Relaxed structures from a DFT study of 3C-SiC (F-43m) with Mg on 6.25% of the C sites (3.0×10²¹ cm⁻³); periodic array of neutral dopants, at the undoped r2SCAN lattice

They can include metastable forms, forms that only their symmetry keeps from distorting, and reference structures, such as a clean host or a free molecule. Many lattices were held, and may come from another functional.

A doped cell (MgSi16C15), relaxed in r2SCAN on the undoped crystal's lattice:
{"group": "R3m", "cell": {"a": 12.323, "c": 7.546}, "sites": [["C", "9b", 0.0834, 0.1669, 0.6687], ["C", "9b", 0.1646, 0.0823, 0.3232], ["C", "9b", 0.1667, 0.3334, 0.334], ["C", "18c", 0.075, 0.4065, 0.6732], ["Mg", "3a", 0, 0, 0.8112], ["Si", "3a", 0, 0, 0.1826], ["Si", "9b", 0.0949, 0.1898, 0.9472], ["Si", "9b", 0.1668, 0.3336, 0.5857], ["Si", "9b", 0.1699, 0.085, 0.5721], ["Si", "18c", 0.0018, 0.2499, 0.2531]]}

A doped cell (MgSi16C15, net moment 2 μB), relaxed in r2SCAN on the undoped crystal's lattice:
{"group": "R3m", "cell": {"a": 12.323, "c": 7.546}, "sites": [["C", "9b", 0.0003, 0.5002, 0.7509], ["C", "9b", 0.0859, 0.1718, 0.4154], ["C", "9b", 0.1704, 0.0852, 0.0807], ["C", "18c", 0.0792, 0.4125, 0.4169], ["Mg", "3a", 0, 0, 0.8388], ["Si", "3a", 0, 0, 0.136], ["Si", "9b", 0.0929, 0.1857, 0.6572], ["Si", "9b", 0.1662, 0.0831, 0.339], ["Si", "9b", 0.1676, 0.3352, 0.3326], ["Si", "18c", 0.0023, 0.2511, 0.999]]}
